Formula & Symmetry & Case & experiment & Method & Result \\
\hline
ordered GaTe$_{0.125}$Se$_{0.5}$S$_{0.375}$ & P3m1 & -1.6% equibiaxial strain in (0001) & - & GW (G0W0 from r²SCAN) & theoretical smallest direct gap 1.477 eV \\
SrSbAsO6 & P312 & +1.5% shear strain between [1-100] and [0001] & - & HSE06 & theoretical smallest direct gap 5.169 eV; median energy of the optical transitions 11.94 eV \\
MgSb$_2$O$_6$ & C2/m & - & MgSb2O6 (P42/mnm): band gap 4.05 eV (powder, UV-vis diffuse reflectance) & r2SCAN & theoretical smallest direct gap 2.005 eV \\
C$_{18}$H$_{10}$Cl$_2$N$_2$ & P2$_1$/c & - & - & HSE06+D3 & theoretical smallest direct gap 3.014 eV; hole mass (harmonic mean over directions) 3.442 m_e \\
ordered Sr$_{0.25}$Ca$_{0.75}$Po & Pm$\bar{3}$m & +1.5% equibiaxial strain in (110) & - & HSEsol & theoretical smallest direct gap 2.055 eV; median energy of the optical transitions 4.997 eV \\
Sn$_2$SrTe$_3$ & Immm & - & - & r2SCAN & theoretical smallest direct gap 0.899 eV \\
TaYMgCaO$_6$ & F$\bar{4}$3m & - & - & sX-LDA & theoretical smallest direct gap 4.499 eV \\
ordered Sc$_2$Se$_{1.5}$Te$_{1.5}$ & R$\bar{3}$m & +1.5% equibiaxial strain in (0001) & - & HSE06+D3 & theoretical smallest direct gap 2.057 eV; energy relative to the unstrained cell 3.709 meV/atom; mean in-plane stress, positive in tension 1.478 GPa \\
BiS$_2$ & C2/m & - & - & HSE06+D3 & theoretical smallest direct gap 1.955 eV \\
P$_3$Cl$_{14}$Br & I4/m & -2% axial strain in the [110] direction & - & HSE06 & theoretical smallest direct gap 2.893 eV \\
GeSc$_2$S$_4$ & C2/m & - & - & HSE06 & theoretical smallest direct gap 1.815 eV \\
InSc2Al4N7 & R3m & on the lattice of InGa2Al4N7 & - & PBEsol & theoretical smallest direct gap 1.753 eV \\